Computed values

Calculations on Au₃IrN (Pm3̄m) (cell parameters taken from IrCu₃N) with r²SCAN yield a DOS within ~0.2 eV of E_F of 0.365 states/eV per atom.
Calculations on PtCuW₂ (Pmm2) (cell parameters taken from W₂IrPt) with WC yield a DOS within ~0.2 eV of E_F of 0.550 states/eV per atom and an average Fermi velocity of 3.945 10⁵ m/s.
With PBEsol, we obtain for a two-dimensional (2D) nanosheet of SnVSe₄ (biaxially strained in plane by -1.6%) (remark: doubtful) a DOS within ~0.2 eV of E_F of 0.371 states/eV per atom and a max. atomic spin moment m_s of 0.000 Bohr magnetons.
Calculations on Ni₃PdGe₂Si₂ (Pm) (+0.75% (010) biaxial strain) with AM05 yield a DOS within ~0.2 eV of E_F of 0.310 states/eV per atom.
Calculations on AlRuBi₂O₆ (P4/mmm) with PBE yield a DOS within ~0.2 eV of E_F of 0.319 states/eV per atom and a near-E_F spin polarization of -16.48 %.
Calculations on NbZrGe₂ (Immm) with PBEsol yield a DOS within ~0.2 eV of E_F of 0.459 states/eV per atom and an average Fermi velocity of 5.716 10⁵ m/s.
With WC, we obtain for cubic VC a DOS within ~0.2 eV of E_F of 0.545 states/eV per atom and an average Fermi velocity of 4.809 10⁵ m/s.
Calculations on B8 FeO (P63/mmc) (+4.5% uniaxial strain along [11-20]) with PBE yield a DOS within ~0.2 eV of E_F of 0.821 states/eV per atom, an average Fermi velocity of 1.928 10⁵ m/s, a max. atomic spin moment m_s of 3.193 Bohr magnetons, an energy relative to the unstrained structure of 6.783 meV atom⁻¹ and a σ_uniaxial (tensile > 0) of 5.299 GPa. As measured, FeO (Fm-3m) has an ordered moment of 4.03 μB (for Fe, for the composition Fe₀.₉₉O, at 8 K, by neutron diffraction, on a powder).
With WC, we obtain for rocksalt HfN a DOS within ~0.2 eV of E_F of 0.295 states/eV per atom and an average Fermi velocity of 11.19 10⁵ m/s.
Calculations on B2 RuTi (Pm3̄m) with PBE yield a DOS within ~0.2 eV of E_F of 0.273 states/eV per atom, an average Fermi velocity of 6.339 10⁵ m/s, a Voigt–Reuss–Hill shear modulus of 108.9 GPa, a VRH Young's modulus of 279.6 GPa, an elastic stiffness constant C11 of 415.2 GPa and an elastic stiffness constant C12 of 115.1 GPa.
Calculations on K2PbClF6 (Fm-3m) (at 1 GPa) with rev-vdW-DF2 yield a DOS within ~0.2 eV of E_F of 0.855 states/eV per atom.
With PBEsol, we obtain for Ga-II (I4̄3d) a DOS within ~0.2 eV of E_F of 0.393 states/eV per atom.